## K<sub>2</sub>Zn<sub>6</sub>O<sub>7</sub> in P4<sub>2</sub>/mnm
DFT (r2SCAN) results
remark: doubtful: the cells may differ in a second way, such as a distortion that only some of them made, so their differences needn't come from the stated change
calculated VBM–CBM gap: 1.4 eV

## TaHfC<sub>2</sub> in P4/mmm, at 5 gigapascals
DFT (PBE) results
calculated VBM–CBM gap: 0.0 eV

## ScGeBiSe<sub>4</sub>, 2D form
hybrid DFT (HSE06) results
calculated VBM–CBM gap: 1.5 eV

## MoCrS<sub>4</sub> in P-6m2, biaxial ε<sub>∥</sub> = +1.2%, (0001) plane
GW (G0W0 from PBE) results
calculated VBM–CBM gap: 0.7 eV

## WGeSi<sub>2</sub>O<sub>8</sub> in Pm
DFT (PBEsol) results
calculated VBM–CBM gap: 0.0 eV

## anatase HfO<sub>2</sub>
PBE0@PBE results
calculated VBM–CBM gap: 7.0 eV
expt.: HfO2 (phase not stated): band gap 5.5 eV (approximate)

## Zn<sub>5</sub>Se<sub>4</sub>Te in I-4m2
DFT (r2SCAN) results
calculated VBM–CBM gap: 1.6 eV

## SnSiGe<sub>2</sub> in Cm
hybrid DFT (HSE06) results
calculated VBM–CBM gap: 0.2 eV

## SiO2 in Fd-3m, +2.4% uniaxial strain along [001]
r2SCAN+rVV10 results
calculated VBM–CBM gap: 5.8 eV
expt.: unstrained SiO2 (quartz, P3121): band gap 9.0 eV (approximate)

## Na2HCl in R-3m, -0.8% biaxial strain in the (0001) plane
PBE0@PBE results
calculated VBM–CBM gap: 5.8 eV

## hexagonal LaBr<sub>3</sub>
WC results
calculated VBM–CBM gap: 3.0 eV
expt.: band gap 5.9 eV

## Sc<sub>2</sub>Ga<sub>2</sub>AlN<sub>5</sub> in I-4m2
hybrid DFT (HSE06) results
calculated VBM–CBM gap: 3.5 eV